At the PBE+D3(BJ) level, 1T-HfS2 [P-3m1] (-2% uniaxial strain along [1-100]) shows a lowest optical phonon at the zone centre (negative if imaginary) of 149.3 cm⁻¹, a mean electronic relative permittivity of 9.348 and a long-wavelength refractive index (mean over directions) of 3.058. Measurements on unstrained HfS2 (P-3m1) find an electronic permittivity of 6.2 (in the basal plane) and a refractive index of 2.49.

At the DFT (r2SCAN) level, KLaHf$_2$S$_6$ [P4/mmm] shows an energy of formation of -1.88 eV per atom.

At the PET-MAD-S 1.6 (machine-learned potential) level, CuGaAsBr [I2$_1$2$_1$2$_1$] shows a shear modulus (Hill average) of 21.48 GPa and a Young's modulus (Hill average) of 55.65 GPa.

At the DFT-PBEsol level, RuFe [Cm] (-1% (001) biaxial strain) (remark: doubtful) shows a longest distance from Fe to its first shell of neighbours of 2.647 Å and a strain normal to the (001) plane of 0.878 %.

According to LAK, W$_2$O$_3$S$_3$ [Cmm2] (at a pressure of 4 GPa) has a calculated band gap of 0.00 eV.

According to DFT-PBEsol, KAg$_2$PS$_4$ [I$\bar{4}$2m] (at a pressure of 6 GPa) has a lattice constant a of 6.480 Å, a lattice constant c of 7.389 Å, a density of 4.432 g/cm³, a mean distance to the nearest neighbour of 2.274 Å, a shortest distance from Ag to its first shell of neighbours of 2.481 Å and a longest distance from Ag to its first shell of neighbours of 2.481 Å. Experimentally, KAg2PS4 (I-42m) at ambient pressure has a = 6.647, c = 8.169 Å (diffraction).

According to DFT-PBE, MgCN2 [R-3m] has an energy of formation of -0.65 eV per atom. In the lab, it shows a formation enthalpy of -60.3 kcal/mol (298 K).

At the PET-OMat-S (machine-learned potential) level, Sr$_2$CoAg [P4/mmm] shows an energy of formation of 0.19 eV per atom.